First-principles data

Pd9PtAl4 (P1), far pair by r2SCAN → shortest Pt–Pt distance 4.407 Å
UBi2 intermetallic (P4/nmm), (100) facet, t_film = 11.0 Å by PBEsol (remark: not the ground state) → theoretical electronic band gap 0.00 eV [experiment: bulk UBi2 (P4/nmm): band gap 0 eV (a metal, no gap)]
VMoNi12Ga2 intermetallic (I4/mmm) by PBEsol → heat of formation -0.28 eV atom⁻¹
TiIn intermetallic (Pmma), (100) facet, t_film = 9.7 Å by HSEsol → work function Φ 4.28 eV
WMo2Cr intermetallic (F-43m), (110) facet, t_film = 6.5 Å by PBEsol (remark: doubtful) → surface energy 3.37 J m⁻²
rhodium gallium selenide (RhGaSe3) (P21/m), nanosheet, layer count 2 by sX-LDA → theoretical electronic band gap 1.41 eV
MoRu2Ni intermetallic (Imm2) by PBEsol → transverse acoustic velocity v_T in polycrystalline form 3.355 km s⁻¹, Debye temperature Θ_D from the average sound velocity 473.6 K
Ni7Sn intermetallic (P-6m2) by PBEsol+DMFT → largest local d moment surviving at long times in the paramagnet 0.340 μ_B, largest instantaneous d-shell magnetic moment 1.048 μ_B